1. alpha-tantalum hemicarbide (P-3m1, trigonal), (10-10) in-plane biaxial strain of -4.5%: PBEsol volume per atom 12.9 Å3/atom [experiment: unstrained Ta2C (P-3m1): volume 13.77 Å³/atom (293 K, diffraction)]
2. Br8 C12 N4 S2 (C2/m, monoclinic), at the lattice parameters of C12Cl8N4S2: HISS+SOC (remark: doubtful: the gap is so narrow that the bands may be crossed or inverted) calculated VBM–CBM gap 0.05 eV